First-principles data

## Y2(CN2)3 (C2/m)
HSE results
theoretical VBM–CBM gap: 3.57 eV

## Y2NICl2 (C2/m)
HSE results
theoretical VBM–CBM gap: 2.86 eV

## CuNiSnO4 (Imma)
r2SCAN+U results
theoretical VBM–CBM gap: 0.06 eV

## orthorhombic Ce1 Cu1 In1 S3 (Cmcm)
r²SCAN results
theoretical VBM–CBM gap: 0.44 eV

## Mg4IrBi (C2/c)
r²SCAN results
theoretical VBM–CBM gap: 0.00 eV

## monoclinic Ir1 Li1 O6 Pm2 (P2₁/c)
HSE results
remark: 4f levels left out
theoretical VBM–CBM gap: 1.53 eV

## Ag3P11 (Cm)
GW (G0W0 from r2SCAN) results
theoretical VBM–CBM gap: 1.47 eV

## monoclinic P4 Pd1 (P2₁/c)
r²SCAN results
theoretical VBM–CBM gap: 0.00 eV

## triclinic C₄H₈CuO₆ (P-1)
HSE results
theoretical VBM–CBM gap: 4.17 eV

## monoclinic Ge1 K2 Se3 (C2/m)
HSE results
theoretical VBM–CBM gap: 2.25 eV

## alpha-silver(II) fluoride
GW (G0W0 from r2SCAN) results
theoretical VBM–CBM gap: 1.89 eV
lab value: band gap 2.2 eV (alpha-AgF2, ceramic, spectroscopic ellipsometry)

## triclinic Mg1 Mo1 O6 Sc2 (P1)
HSE results
theoretical VBM–CBM gap: 1.97 eV

## tetragonal Pt3 Pu2 Ru1 Si4 (P-4m2)
r²SCAN results
theoretical VBM–CBM gap: 0.00 eV

## triclinic C₅H₇N₃OS (P-1)
HSE results
theoretical VBM–CBM gap: 5.05 eV

## Pt2GaBi (P21/m)
HSE results
theoretical VBM–CBM gap: 0.00 eV

## monoclinic Ag4 As1 Se3 (Cc)
HSE results
theoretical VBM–CBM gap: 0.00 eV

## half-Heusler LuPdBi
HSE results
theoretical VBM–CBM gap: 0.00 eV

## tetrataenite (FeNi)
HSE results
theoretical VBM–CBM gap: 0.00 eV

## monoclinic K3 Te6 U2 Y1 (C2/m)
HSE results
theoretical VBM–CBM gap: 1.25 eV

## Ba6As3O (Cmc21)
HSE results
theoretical VBM–CBM gap: 0.00 eV

## hexagonal molybdenum ditelluride (P-6m2)
GW (G0W0 from r2SCAN) results
theoretical VBM–CBM gap: 1.17 eV
lab value: MoTe2 (2H, P63/mmc): band gap 1.0 eV

## half-Heusler ScPtSb (F-43m)
HSE results
theoretical VBM–CBM gap: 0.94 eV

## C14H18O7 (P21)
HSE results
theoretical VBM–CBM gap: 5.61 eV

## monoclinic Ga6 Mn5 (C2/m)
r²SCAN results
theoretical VBM–CBM gap: 0.00 eV